formula; symmetry; case; theory; remark; result; experiment
C6 Cr1 Mo3 Ta2; P3m1, trigonal; neutral Ta monovacancy (V_Ta) (site 1 of 2), 48-atom cell, from the pure elements; r2SCAN+SOC; -; formation energy 4.36 eV; -
Ga4 Ir3 Pt1 Sr2; P-4m2, tetragonal; neutral native Pt interstitial (Pt_i), 30-atom cell, from the pure elements; PET-MAD-S 1.6 (machine-learned potential); -; formation energy 1.63 eV; -
As2 Cu1 Y1(100) surface; I4/mmm, tetragonal; 5.8 Å film; GGA-PBEsol; -; surface energy 1.39 J/m2; -
Hg3 Te5 Zn2(11-20) surface; R3m, rhombohedral; 9.0 Å film; N12; doubtful: it includes the strain energy of another functional's geometry; surface energy 0.09 J/m2; -
GaAl5As3Sb3; P3m1; -; PBE0; -; "calculated widest gap near the Fermi level 1.396 eV; calculated gap between filled and empty levels 1.396 eV"; -
Ag1 Al2 Cu1 Se4; Amm2, orthorhombic; -; optB88-vdW; -; hole mass (harmonic mean over directions) 0.328 m_e; -
Ge1 Pd1 Pt1; I-4m2, tetragonal; -; PET-MAD-S 1.6 (machine-learned potential); -; "elastic constant C44 51.74 GPa; Poisson's ratio (Hill average) 0.389; longitudinal speed of sound in a polycrystal 4.144 km/s; transverse speed of sound in a polycrystal 1.768 km/s; elastic Debye temperature 234.4 K"; -
VFePt2; Pmmn; (100) surface, 4.3 Å film; MVS; doubtful; calculated band gap 0.00 eV; -
TaMo; P4/nmm; neutral Mo-on-Ta antisite (next to 5 Mo and 9 Ta), 32-atom cell; r²SCAN; -; "mean outward shift of the defect site's first shell of neighbours -0.014 Å; largest shift of a host atom 0.027 Å"; -
Au1 Mg1 Sb1(110) surface; F-43m, cubic; 6.8 Å film; r2SCAN+D3(BJ); -; work function 4.32 eV; -
HfCu2; P6/mmm; (10-11) surface, 11.2 Å film; optB86b-vdW; -; density of states within about 0.2 eV of the Fermi level 0.670 states/eV per atom; -
face-centered cubic platinum(110) surface; -; 9.7 Å film; TM; -; calculated band gap 0.00 eV; bulk Pt (Fm-3m): band gap = 0 eV (a metal, no gap)
Mo2 S6 Sn1; P3m1, trigonal; neutral antisite Sn on the S sublattice (Sn_S) (site 4 of 6), 36-atom cell; r2SCAN+rVV10; -; "mean outward shift of the defect site's first shell of neighbours 0.040 Å; largest shift of a host atom 0.077 Å"; -
Hf2 Ir1 N1 Zr1; Cmcm, orthorhombic; -; HSE; -; calculated band gap 0.00 eV; -
Cd3Zn4Se7; R3; neutral Se vacancy (next to 2 Cd and 2 Zn), 28-atom cell, from the pure elements; LDA; doubtful: it includes the strain energy of another functional's geometry; formation energy 3.14 eV; -
γ-dimagnesium silicate; -; Pb-for-Si substitution (Pb_Si), 1 in 8; AM05+U; -; "calculated widest gap near the Fermi level 2.657 eV; calculated gap between filled and empty levels 2.657 eV"; undoped Mg2SiO4 (forsterite, Pnma): band gap = 8.4 eV (single crystal)
Ru1 Ta1 Zr1; -; (110) thin film, about 11 Å thick; LDA; -; work function 3.79 eV; -
Cu2 Mg1 S3 Se1 Si1; Cm, monoclinic; Cl-for-S substitution (Cl_S) (site 1 of 2), 1 in 15; r2SCAN+D4; -; "net spin moment of the cell 1 μB; largest spin moment on one atom 0.267 μB"; -
Nb1 V5 W4; P4/mmm, tetragonal; -; r²SCAN; -; "lattice constant a 3.075 Å; lattice constant c 15.51 Å; density 12.27 g/cm³; mean distance to the nearest neighbour 2.655 Å; shortest distance between two atoms 2.635 Å"; -
B2 Pt6 Y1; P-31m, trigonal; Cl-for-B substitution (Cl_B), 1 in 6; GGA-PBEsol; -; density of states within about 0.4 eV of the Fermi level 0.327 states/eV per atom; -
HfGeSi2O8; Cmm2; -; HSE; -; calculated band gap 4.70 eV; -
ThPb3; -; (111) film, about 11 Å thick; optB86b-vdW; -; density of states within about 0.2 eV of the Fermi level 0.815 states/eV per atom; -
P4 S1 Y5; -; (100) thin film, about 9 Å thick ({310} on the underlying cubic axes), with La for the outermost Y; HSE; -; work function 2.73 eV; -
Ca2AuGa; Fm-3m; (110) surface, 10.2 Å film; GGA-PBEsol; -; surface energy 0.73 J/m2; -